First-principles data

Bi2Ge2S5 (space group P-3m1, trigonal) by r²SCAN+rVV10 => bulk modulus K 42 GPa
CoNd5Te2 (space group I4/mcm, tetragonal), double counting: fixed, bands: r2scan, kelvin: 600 by r²SCAN+DMFT at 600 K with a fixed double counting (remark: with mostly assumed scattering) => κ_e(600 K) from paramagnetic DMFT 9.8 W/(m K)
Bi2Ga4O9 (space group P21212) by r²SCAN => mean atomic volume 13.0 Å³ per atom [experiment: Bi2Ga4O9 (Pbam): volume 11.97 Å³/atom (293 K, diffraction)]
ordered Mg0.8Cd0.2Se (space group P3m1, trigonal), temperature: 900, carriers: electrons, doping: 19 by r²SCAN => second-best-axis μ_n at 900 K computed with AMSET 32 cm²/(V s), fraction of electron scattering due to polar phonons in the pure crystal at 900 K 95 %, electron POP scattering rate at 900 K (undoped crystal) 239.1 per ps, electron mobility at n = 10¹⁹ cm⁻³ and 900 K (AMSET) 19 cm²/(V s), σ (AMSET, n_e = 10¹⁹ cm⁻³, T = 900 K) 30 S/cm, peak n-type thermoelectric power factor S²σ at 900 K along the most favorable axis, from AMSET 2.8 μW/(cm K²)
Ag7Sn (space group P-6m2) by r²SCAN+rVV10 => ⟨ε_2^inter⟩ (λ = 800–2500 nm) 62.0, volume-normalized absorption cross-section of a small spherical particle in water, averaged over λ = 700–1350 nm 2.1 μm² per μm³, volume-normalized absorption cross-section of a small spherical particle in water, averaged over λ = 400–700 nm 18.4 μm² per μm³
Sb2OS2 (space group P-1, triclinic) by r²SCAN => calculated Kane energy at the minimum direct band gap 0.12 eV
Cu2Ba2O3 (space group C2/m, monoclinic) by HSE06 => magnetization M 0.00 μB/atom
Pt2AgSe3 (space group P-3m1, trigonal) by HSE06 => magnetization M 0.00 μB/atom